* Mg6CuGa [Amm2]: r2SCAN lattice constant a 4.760 Å, lattice constant b 6.352 Å, lattice constant c 10.25 Å
* Ca₂Pd₆Ga [C2/m, No. 12]: r2SCAN lattice constant a 9.708 Å, lattice constant b 5.663 Å, lattice constant c 6.106 Å, density 8.061 g/cm³, mean distance to the nearest neighbour 2.587 Å, β of the conventional cell 104.6 °
* KMgCuS2 [P-1]: HSE06 lattice constant a 7.112 Å, lattice constant b 5.453 Å, lattice constant c 6.505 Å
* TaMn₂Ge [P4/mmm, No. 123]: PBEsol lattice constant a 4.085 Å, lattice constant c 3.070 Å
* La₂Pt₂Ge₃ [P2₁/m, No. 11], Ca dopant on a La site (9-fold site), 1 in every 8 substituted: r2SCAN lattice constant a 4.413 Å, lattice constant b 7.122 Å, lattice constant c 9.613 Å, mean distance from the doped site to its 9 nearest neighbours 3.255 Å, change in volume per atom -0.333 %
* zinc-blende ZnTe, Sc dopant on a Zn site, 1 in every 16 substituted: r2SCAN lattice constant a 6.159 Å, mean distance from the doped site to its 4 nearest neighbours 2.820 Å, change in volume per atom 2.261 %
* Hg2SiTe4 [I-42m]: HSE06 lattice constant a 6.511 Å, lattice constant c 11.44 Å, density 6.432 g/cm³, mean distance to the nearest neighbour 2.612 Å, shortest distance between two atoms 2.518 Å
* Ti₂VSi₃ [Amm2, No. 38]: PBEsol lattice constant a 3.544 Å, lattice constant b 3.743 Å, lattice constant c 12.40 Å, density 4.663 g/cm³, mean distance to the nearest neighbour 2.582 Å, shortest distance between two atoms 2.578 Å
* CoI₂O₆ [P2₁, No. 4]: r2SCAN lattice constant a 5.504 Å, lattice constant b 5.095 Å, lattice constant c 9.444 Å; vs measured: a = 10.939, b = 5.086, c = 10.933 Å (powder X-ray diffraction, on the paper's own axes)
* RbI₃ (rubidium triiodide) [Pnma, No. 62]: HSE06 lattice constant a 11.01 Å, lattice constant b 6.922 Å, lattice constant c 10.02 Å, density 4.055 g/cm³, mean distance to the nearest neighbour 3.116 Å, shortest distance between two atoms 2.843 Å; vs measured: a = 10.908, b = 6.655, c = 9.711 Å (crystal structure determination, on the paper's own axes)
* Y3ScO6 [R-3], S substituting for O (site 1 of 2), 8.33% S: HSE06 lattice constant a 9.673 Å, lattice constant c 10.97 Å, mean distance from the doped site to its 4 nearest neighbours 2.544 Å, change in volume per atom 5.369 %
* MnPt3Sb8 [R-3]: PBEsol (remark: not the ground state) lattice constant a 9.143 Å, lattice constant c 11.13 Å
* V2CoNiSi2 [R-3m]: r2SCAN lattice constant a 3.867 Å, lattice constant c 18.83 Å, density 5.632 g/cm³, mean distance to the nearest neighbour 2.332 Å, shortest distance between two atoms 2.303 Å
* Zr₂VSi₂ [P4/mbm, No. 127]: r2SCAN lattice constant a 6.671 Å, lattice constant c 3.807 Å, density 5.675 g/cm³, mean distance to the nearest neighbour 2.553 Å, shortest distance between two atoms 2.411 Å
* Mo₃Cr₁₃ [Amm2, No. 38], Fe dopant on a Cr site (site 3 of 7), 1 in every 26 substituted: r2SCAN (remark: doubtful) lattice constant a 6.005 Å, lattice constant b 8.470 Å, lattice constant c 8.481 Å, change in volume per atom 10.31 %
* Zr₂Te [C2/m, No. 12]: r2SCAN lattice constant a 15.45 Å, lattice constant b 3.849 Å, lattice constant c 10.18 Å, density 6.802 g/cm³, mean distance to the nearest neighbour 2.961 Å, β of the conventional cell 90.00 °
* CsLi₂BiBr₆ [R-3, No. 148], Ni dopant on a Li site, 1 in every 6 substituted: PBEsol lattice constant a 6.906 Å, lattice constant c 25.83 Å, mean distance from the doped site to its 6 nearest neighbours 2.603 Å, change in volume per atom -0.627 %
* Ba3NiO4 [R-3c], Na substituting for Ni, 1 in 4: PBEsol lattice constant a 7.839 Å, lattice constant c 16.33 Å, mean distance from the doped site to its 3 nearest neighbours 2.135 Å, change in volume per atom 1.556 %
* Cu₂BiO₄ [C2/c, No. 15], Sn dopant on a Bi site, 1 in every 4 substituted: r2SCAN lattice constant a 8.007 Å, lattice constant b 9.687 Å, lattice constant c 5.711 Å, mean distance from the doped site to its 8 nearest neighbours 2.237 Å, change in volume per atom -3.366 %
* NiAuBi₃ [P2₁/m, No. 11]: r2SCAN lattice constant a 7.761 Å, lattice constant b 4.068 Å, lattice constant c 8.004 Å, density 11.72 g/cm³, mean distance to the nearest neighbour 2.740 Å, β of the conventional cell 98.21 °
* CdHg₂SeTe₂ [I-4m2, No. 119], Bi dopant on a Te site, 1 in every 10 substituted: r2SCAN lattice constant a 4.569 Å, lattice constant c 19.25 Å, mean distance from the doped site to its 4 nearest neighbours 2.834 Å, change in volume per atom 0.281 %
* NaHF₂ (sodium hydrogen difluoride) [R-3m, No. 166], Pb dopant on a Na site, 1 in every 8 substituted: r2SCAN (remark: doubtful) lattice constant a 3.604 Å
* SiBi₄Te₇ [P-3m1, No. 164], Pb dopant on a Bi site (site 1 of 2), 1 in every 16 substituted: r2SCAN+rVV10 lattice constant a 4.324 Å, lattice constant c 24.38 Å, mean distance from the doped site to its 6 nearest neighbours 3.210 Å, change in volume per atom -0.689 %
* Mg₂Ir₂Al [Immm, No. 71]: r2SCAN lattice constant a 3.858 Å, lattice constant b 5.589 Å, lattice constant c 7.778 Å